Calculated properties

r2SCAN+U gives cubic Fe1 I1 K2 O6 (space group Fm-3m) a cell volume per atom of 12 A^3/atom. r²SCAN gives orthorhombic Ac1 La1 Ni1 O4 (space group Cmc2$_{1}$) a cell volume per atom of 15 A^3/atom. GGA-PBE predicts that rhombohedral Be17 Mn2 (space group R-3m) has a cell volume per atom of 8 A^3/atom. r2SCAN+rVV10 predicts that orthorhombic Fe2 S2 Tl1 (space group Cmmm) has a cell volume per atom of 19 A^3/atom. GGA-PBE gives monoclinic B5 O12 Sb3 (space group Cm) a cell volume per atom of 38 A^3/atom. r²SCAN gives monoclinic Br2 C1 Cd2 N2 (space group C2/m) a cell volume per atom of 21 A^3/atom. r2SCAN+rVV10 predicts that tetragonal Li1 Na1 Sn1 Te2 (space group P4/nmm) has a cell volume per atom of 28 A^3/atom. GGA-PBE gives cubic chromic fluoride (CrF$_{3}$) (space group Pm-3m) a cell volume per atom of 14 A^3/atom. Experiment gives GeS (Pnma) a volume of 20.54 Å³/atom (diffraction). rev-vdW-DF2 gives α-germanium(II) sulfide a cell volume per atom of 21 A^3/atom. r2SCAN+rVV10 predicts that orthorhombic Bi1 Gd1 Se3 (space group Pnma) has a cell volume per atom of 28 A^3/atom. As measured, K2NiFe(CN)6 (Fm-3m) has a volume of 15.44 Å³/atom (diffraction). r²SCAN gives K2NiFe(CN)6 (space group Fm-3m) a cell volume per atom of 16 A^3/atom. GGA-PBE predicts that Ta3Co2B4 (space group C2/m) has a cell volume per atom of 10 A^3/atom. r²SCAN predicts that hexagonal Pt1 Sc1 Zn1 (space group P6$_{3}$/mmc) has a cell volume per atom of 17 A^3/atom. r2SCAN+rVV10 predicts that USbN (space group I4/mmm) has a cell volume per atom of 21 A^3/atom. r²SCAN predicts that cubic Ag1 Li1 Mg2 (space group Fm-3m) has a cell volume per atom of 18 A^3/atom. r²SCAN predicts that rhombohedral As1 Co4 Mn2 Sb1 (space group R-3m) has a cell volume per atom of 13 A^3/atom. r2SCAN+U predicts that orthorhombic Ba2 F6 Mo1 (space group Cmce) has a cell volume per atom of 19 A^3/atom. r²SCAN gives orthorhombic F7 Mg1 Rh1 (space group Imma) a cell volume per atom of 14 A^3/atom. r²SCAN predicts that cubic Hf1 Ir1 (space group I-43m) has a cell volume per atom of 18 A^3/atom. r²SCAN gives monoclinic La2 Li1 O6 Re1 (space group P2$_{1}$/c) a cell volume per atom of 12 A^3/atom. r2SCAN+rVV10 gives hexagonal Cd2 K1 Sb3 Zn2 (space group P6$_{3}$/mmc) a cell volume per atom of 29 A^3/atom. r²SCAN gives cubic Ba2 Bi1 O6 Sc1 (space group Fm-3m) a cell volume per atom of 15 A^3/atom. r2SCAN+U+rVV10 gives monoclinic Cl6 Co1 K2 Pd1 (space group P2$_{1}$/c) a cell volume per atom of 23 A^3/atom. Experimentally, SrCrO4 (P21/c) has a volume of 14.26 Å³/atom (diffraction). r2SCAN+rVV10 gives SrCrO4 (space group I41/a) a cell volume per atom of 14 A^3/atom.